First-principles data

When a neutral Al-on-In antisite in trigonal ordered In0.25Al0.75As (P3m1, #156) (32-atom supercell) is calculated with PBEsol, the calculated widest band gap in the vicinity of the Fermi level is 1.139 eV and the calculated electronic gap between occupied and empty levels is 1.139 eV.
When tetragonal ZrNbGa (I4/mmm, #139) is calculated with r2SCAN, the length of lattice vector a is 3.857 Å and the c-axis length is 15.23 Å.
We ran PBEsol on Pb substituting for Mg in Ba2MgAu (R3m) (1 in 7) and found that its ΔE_sub is -0.5 eV.
We ran MS0 on As-site Te (site 1 of 3) in monoclinic SrPt4As6 (C2/c, #15) (1 of 24 replaced) (remark: doubtful: it includes the strain energy of another functional's geometry) and found that its ΔE_sub is 0.7 eV.
We ran r2SCAN on a neutral Ag monovacancy (11-fold site) in tetragonal Ag5ZnIn (P4/mmm, #123) (28-atom supercell, elemental reference states) and found that its ΔEf is 0.6 eV.
When a neutral Cl monovacancy (site 3 of 3) in monoclinic C3Se2Cl4 (P21/m, #11) (36-atom supercell) is calculated with DD-RSH-CAM, the calculated widest band gap in the vicinity of the Fermi level is 3.162 eV, the calculated electronic gap between occupied and empty levels is 3.162 eV, the cell spin magnetic moment is 1 Bohr magnetons and the largest single-site spin moment (m_max) is 0.393 Bohr magnetons.
When a neutral Zn-on-Cd antisite (4-fold site) in Cd3ZnSn2O8 (Imm2) (28-atom cell) is calculated with r2SCAN, the average outward displacement of the defect's nearest neighbors is -0.126 Å and the maximum change in position of a host atom is 0.135 Å.
When a neutral O interstitial in monoclinic Ga7AlN6P2 (Pm, #6) (32-atom supercell) is calculated with HSE06, the calculated electronic gap between occupied and empty levels is 0.695 eV.
We ran PBEsol+D3 on the tysonite-type BiF3(0001) surface (d_slab = 3.6 Å) and found that its calculated smallest valence-to-conduction band gap at the same k-point is 3.561 eV.
When In-site Pt in zinc-blende InAs (F-43m, #216) (1 of 16 replaced) is calculated with r2SCAN+D3(BJ), the ΔE_sub is 1.9 eV.
We ran v2-sregTM on the (100) surface of Mo3IrPt2 (P2/m) (4.9 Å film) and found that its density of states within about 0.2 eV of the Fermi energy is 0.804 states/eV per atom.
When LiScF4 (I41/a) is calculated with r2SCAN, the length of lattice vector a is 4.971 Å and the c-axis length is 10.05 Å. When LiScF4 (I41/a) is measured, a = 4.981, c = 10.075 Å (powder X-ray diffraction).